Computed values

| Compound | Space group | Case | Functional | Result | lab value |
|---|---|---|---|---|---|
| monoclinic chromium difluoride | #14 | - | PBE+D3(BJ) | lattice constant a 3.604 Å; lattice constant b 4.672 Å; lattice constant c 5.514 Å; density 3.761 g/cm³; mean distance to the nearest neighbour 1.978 Å; β of the conventional cell 121.1 ° | a = 3.513, b = 4.713, c = 5.565 Å (293 K, powder XRD, on the paper's own axes), density = 3.79 g/cm³ (298 K) |
| trigonal Sn2CuAu | #164 | - | DFT-PBE | lattice constant a 4.310 Å; lattice constant c 5.338 Å; density 9.630 g/cm³; mean distance to the nearest neighbour 2.719 Å | a = 4.26, c = 5.269 Å (single crystal, X-ray diffraction) |
| hexagonal close-packed lanthanum | - | +1.6% biaxial strain in the (0001) plane | DFT-PBEsol | lattice constant a 3.725 Å; lattice constant c 5.868 Å; density 6.542 g/cm³; mean distance to the nearest neighbour 3.638 Å; shortest distance from La to its first shell of neighbours 3.638 Å; longest distance from La to its first shell of neighbours 3.725 Å | unstrained La (hexagonal close-packed, P63/mmc): density = 6.17 g/cm³ (293 K) |
| tetragonal Pb2Fe2Sm | #139 | - | DFT-PBEsol | lattice constant a 4.109 Å; lattice constant c 12.83 Å; density 10.37 g/cm³; mean distance to the nearest neighbour 2.770 Å | - |
| monoclinic VTlOF3 | #4 | - | PBE+U | lattice constant a 5.391 Å; lattice constant b 5.339 Å; lattice constant c 6.681 Å; β of the conventional cell 90.50 ° | - |
| BaAl2HfO6 | R32 | at 4 GPa | DFT-PBE | lattice constant a 5.343 Å; lattice constant c 13.12 Å; density 7.154 g/cm³; mean distance to the nearest neighbour 1.994 Å | - |
| tetragonal Hf4Co4Ge7 | #139 | - | DFT-PBE | lattice constant a 13.20 Å; lattice constant c 5.211 Å | - |
| Tl2LiInCl6 | P-3m1 | -2% uniaxial strain along [0001] | DFT-PBE | lattice constant a 7.229 Å; lattice constant c 6.245 Å; density 4.367 g/cm³; mean distance to the nearest neighbour 2.706 Å; shortest distance from In to its first shell of neighbours 2.538 Å; longest distance from In to its first shell of neighbours 2.538 Å | - |